Simulation summary

Compound & Symmetry & System & observed & Functional & V/N [Å3/atom] \\
\hline
Ge$_{2}$SiAs & #166 & - & - & r2SCAN+D4 & 22.6 \\
LiMgGa$_{10}$O$_{16}$ & #20 & - & - & r2SCAN & 10.2 \\
Cu$_{3}$Ag$_{3}$Sn$_{4}$Ge$_{6}$P$_{12}$ & #160 & - & - & HSE06 & 20.0 \\
Cu$_{3}$HfTa$_{3}$O$_{11}$ & #167 & - & - & r2SCAN+U & 11.9 \\
NiSi$_{3}$P$_{4}$ & #121 & - & volume 17.22 Å³/atom (diffraction) & r2SCAN & 17.3 \\
Sn3Si2O(PO4)6 & R-3 & - & - & r2SCAN & 14.4 \\
Cr2Co2Rh2Ga7 & R-3m & - & - & r2SCAN & 13.7 \\
CuAg2In7 & I4/mmm & no spin & - & r2SCAN & 22.9 \\
CaSc$_{3}$CO$_{3}$ & #214 & - & - & r2SCAN & 12.0 \\
TlAgGeTe$_{3}$ & #63 & no spin & - & r2SCAN & 27.9 \\
LiTiIrSn & F-43m & - & - & r2SCAN+rVV10 & 15.3 \\
ZnMoN2 & P63/mmc & - & - & r2SCAN & 9.8 \\
Tb$_{3}$HfS$_{6}$ & #58 & - & - & r2SCAN+rVV10 & 20.7 \\
Y$_{3}$Ge$_{7}$ & #12 & - & - & r2SCAN & 21.0 \\
Ga7AlSb4As4 & P-42m & - & - & r2SCAN+rVV10 & 25.4 \\
Mn$_{4}$Al$_{3}$As$_{3}$TeSe$_{3}$ & #31 & - & - & r2SCAN+U & 25.2 \\
Cu$_{6}$Zn$_{2}$Al & #71 & - & - & r2SCAN & 12.2 \\
NbSb$_{3}$O$_{7}$ & #2 & - & - & HSE06 & 15.9 \\
NaBa$_{2}$Ge$_{2}$ & #127 & - & - & r2SCAN & 34.9 \\
Y$_{2}$Pd$_{2}$O$_{5}$ & #84 & - & - & r2SCAN & 12.5 \\
Sr$_{2}$CuTaO$_{6}$ & #12 & - & - & r2SCAN+U & 12.2 \\
Ge7S8 & Imm2 & - & - & r2SCAN+D4 & 24.9 \\
Li2Ti3Pd2AuTlAl2 & Imm2 & - & - & B3LYP & 16.6 \\
TiWC$_{2}$ & #194 & - & - & r2SCAN & 10.1 \\